DFT results

## monoclinic ordered Co$_{2}$Hf$_{0.5}$Zr$_{0.5}$Si$_{2}$ in C2/m, #12, +2% strain applied along the [100] axis
GGA-PBE results
calculated band-gap energy: 0.0 eV

## rhombohedral KNbO3 in R3m, -2% uniaxial strain along [0001]
GW (G₀W₀@PBE) results
calculated band-gap energy: 3.7 eV

## trigonal ordered MgS$_{0.5}$Se$_{0.5}$ in P3m1, #156
PBE0@PBE results
calculated band-gap energy: 4.3 eV

## tetragonal Cu$_{9}$TiPt$_{2}$ in P4/mmm, #123, cell parameters taken from Pt$_{2}$NiCu$_{9}$
PW91 results
calculated band-gap energy: 0.0 eV

## GeSc2S2Te2 in Cm, at 4 GPa
GGA-PBEsol results
calculated band-gap energy: 0.0 eV

## ilmenite-type TiMgO$_{3}$, external pressure of 6 GPa
PBE0 results
calculated band-gap energy: 6.1 eV
lab value: TiMgO3 (R-3) at ambient pressure: band gap = 3.7 eV (298 K)

## As2SbTe2S in P-3m1
GGA-PBE results
calculated band-gap energy: 0.0 eV

## tetragonal HgKRbO$_{2}$ in I4mm, #107, uniaxial strain ∥ [001]: +2.4%, transverse dimensions constant
GGA-PBE results
calculated band-gap energy: 1.9 eV

## trigonal ReMo in P3m1, #156, external pressure of 16 GPa
PW91 results
calculated band-gap energy: 0.0 eV
lab value: ReMo (phase not stated) at ambient pressure: band gap = 0 eV (a metal, no gap)

## 2H-SiC in P6$_{3}$mc, #186, -3% strain applied along the [1-100] axis
LDA results
calculated band-gap energy: 1.8 eV
lab value: unstrained SiC (2H, P63mc): band gap = 3.2 eV

## monoclinic GeSi$_{2}$N$_{4}$ in Pm, #6
HSE06@PBE results
calculated band-gap energy: 5.2 eV

## monoclinic ordered In$_{0.75}$Al$_{0.25}$P in Cm, #8
GGA-PBE results
calculated band-gap energy: 1.0 eV
lab value: In0.75Al0.25P (alloy, P63mc): band gap = 2.05 eV (nanostructure, 300 K, cathodoluminescence)